{"compound": "Ga-jadeite (GaNaSi2O6)", "system": "(110) surface", "method": "r²SCAN+rVV10", "semilocal electron affinity χ = E_vac − EC [eV]": 2.69, "VBM depth below vacuum (semi-local functional) [eV]": 8.01}
{"compound": "WNb8", "space_group": "I4/mmm, No. 139", "method": "DFT-r2SCAN", "modulus of rigidity (G) [GPa]": 26, "modulus of elasticity [GPa]": 75}
{"compound": "BeMg3Se4", "space_group": "I-42m, No. 121", "method": "r²SCAN+rVV10", "ΔEf [eV/atom]": -1.3}
{"compound": "YVO3", "space_group": "Pnma", "method": "r²SCAN+rVV10, with faces that a learned potential relaxed and DFT didn't", "formation energy of a 5 nm nanoparticle from MLIP-relaxed slabs (no DFT relaxation) [eV/atom]": -3.208}
{"compound": "PbFCl-type bismuth oxide bromide", "system": "(001) surface", "method": "DFT-r2SCAN", "specific surface energy [J m⁻²]": 0.0}
{"compound": "brannerite-type magnesium metavanadate", "space_group": "C2/m, No. 12", "method": "DFT-r2SCAN", "ε_STH − ε_VBM [eV]": 1.82, "stabilisation energy of the self-trapped hole relative to the delocalised hole [eV]": 0.459}
{"compound": "SnCrO2", "space_group": "R-3m, No. 166", "method": "DFT-r2SCAN", "theoretical band gap Eg [eV]": 0.0}
{"compound": "orthorhombic SiS2", "space_group": "Ibam", "method": "HSE06+D3", "net spin moment [μB per atom]": 0.0}
{"compound": "InBa3N", "space_group": "C2/m, No. 12", "system": "(010) surface", "method": "DFT-r2SCAN", "electron work function [eV]": 2.6}
{"compound": "Ir7Zr", "space_group": "Fm-3m, No. 225", "method": "DFT-r2SCAN", "D_calc [g/cm3]": 20.14, "E_hull (compound itself excluded from the hull) [meV atom⁻¹]": 13, "cohesive energy per atom [eV/atom]": 7.33, "density of states at the Fermi level [per eV per atom]": 0.60}
{"compound": "Dy3SnSe2", "space_group": "P-3m1", "method": "r²SCAN+rVV10", "modulus of rigidity (G) [GPa]": 40, "modulus of elasticity [GPa]": 102}
{"compound": "SrB4O7", "space_group": "Pmn21", "method": "an estimate of Ce³⁺'s light (PBEsol ΔSCF and a learned potential's force constants)", "predicted Stokes shift ΔS of the Ce³⁺ activator [eV]": 0.24, "estimated FWHM of each of the two Ce³⁺ emission bands at room temperature [meV]": 213}
{"compound": "Ti2SrO5", "space_group": "Cmcm, No. 63", "method": "DFT-r2SCAN", "cell volume per atom [Å^3/atom]": 12, "measured": "Ti2SrO5 (Cmm2): volume = 24.65 Å³/atom (diffraction)"}
{"compound": "Ge2SiS6", "space_group": "C2/c, No. 15", "method": "G0W0 from r²SCAN (with r²SCAN's spin-orbit coupling added)", "theoretical lowest direct G₀W₀ quasiparticle gap including SOC [eV]": 3.49, "theoretical G0W0+SOC direct–fundamental gap difference [eV]": 0.16}
{"compound": "BiAs (bismuth arsenide)", "space_group": "R3m, No. 160", "system": "V_As (q = 0) defect", "method": "r²SCAN+rVV10", "total magnetic moment change ΔM upon vacancy formation [μB]": 0.85}
{"compound": "Sn(CO3)2 (tin(IV) carbonate)", "space_group": "R-3, No. 148", "method": "r²SCAN+rVV10", "D_calc [g/cm3]": 3.92, "E_hull (compound itself excluded from the hull) [meV atom⁻¹]": 50, "cohesive energy per atom [eV/atom]": 5.52}
{"compound": "Ni4Th3Ge4", "space_group": "Immm, No. 71", "method": "DFT-r2SCAN", "D_calc [g/cm3]": 9.94, "E_hull (compound itself excluded from the hull) [meV atom⁻¹]": -10, "cohesive energy per atom [eV/atom]": 5.51, "density of states at the Fermi level [per eV per atom]": 0.63}
{"compound": "beta-Li3PO4", "space_group": "Pmn21", "system": "(110) surface", "method": "the study of adsorption in HSE06 (starting from r²SCAN's structures)", "adsorption energy E_ads of H2O calculated with the HSE06 hybrid functional [eV]": -0.66, "adsorption energy E_ads of NH3 calculated with the HSE06 hybrid functional [eV]": -0.56, "HSE06-calculated ΔΔE_ads(H2O − NH3) [eV]": -0.09}
{"compound": "PtCa2Sr", "space_group": "Cmcm, No. 63", "system": "(010) surface", "method": "DFT-r2SCAN", "H adsorption energy (r2SCAN) [eV]": -0.66, "CO adsorption energy (r2SCAN) [eV]": -1.491, "r²SCAN adsorption energy difference ΔE_H − ΔE_CO [eV]": 0.83}
{"compound": "Sn7ScO16", "space_group": "Immm, No. 71", "method": "r²SCANh", "theoretical band gap Eg [eV]": 0.0}
{"compound": "ZnNb", "space_group": "Fd-3m, No. 227", "method": "DFT-r2SCAN", "net spin moment [μB per atom]": 0.0}
{"compound": "W3Y2Si4", "space_group": "Pnma, No. 62", "method": "DFT-r2SCAN", "modulus of rigidity (G) [GPa]": 110, "modulus of elasticity [GPa]": 273}
{"compound": "In2Ba", "space_group": "Imma, No. 74", "method": "DFT-r2SCAN", "D_calc [g/cm3]": 6.23, "cohesive energy per atom [eV/atom]": 2.93, "density of states at the Fermi level [per eV per atom]": 0.184}
{"compound": "Ho3CuSi2", "space_group": "Pnma", "method": "DFT-r2SCAN", "lowest antisite pair formation energy [eV]": 1.03}
{"compound": "β′-molybdenum(VI) oxide", "system": "Ge_Mo defect", "method": "r²SCAN, against HSE06's band edges", "donor energy level below the bottom of the conduction band [eV]": 1.13, "acceptor ionisation energy (EA − EV) [eV]": 1.69, "depth of the defect's deepest level from the nearer band edge [eV]": 1.13}
{"compound": "BaIrO3", "space_group": "Cmcm", "method": "DFT-r2SCAN", "remark": "the magnetic order is undecided", "net spin moment [μB per atom]": 0.2, "measured": "BaIrO3 (9R, C2/m): saturation moment per atom = 0.006 μB (single crystal, weak ferromagnetism, approximate, below Tc)"}
{"compound": "Bi11Sc12O48P", "space_group": "C2, No. 5", "method": "HSEsol", "net spin moment [μB per atom]": 0.0}
{"compound": "SnTi3O7", "space_group": "P21/m, No. 11", "method": "DFT-HSE06", "theoretical band gap Eg [eV]": 2.5}
{"compound": "Al10ZnO16", "space_group": "R3m, No. 160", "system": "(0001) surface", "method": "r²SCAN+rVV10", "specific surface energy [J m⁻²]": 1.4}
{"compound": "Ti5Y3N8", "space_group": "R-3m, No. 166", "method": "DFT-r2SCAN", "cell volume per atom [Å^3/atom]": 11}
{"compound": "VCu2KSe4", "space_group": "Ama2, No. 40", "system": "(010) surface", "method": "r²SCAN+rVV10", "specific surface energy [J m⁻²]": 0.2}
{"compound": "ZnK2Te2", "space_group": "Ibam, No. 72", "system": "V_Zn (q = 0) defect, Zn-rich", "method": "DFT-r2SCAN", "formation energy [eV]": 2.5}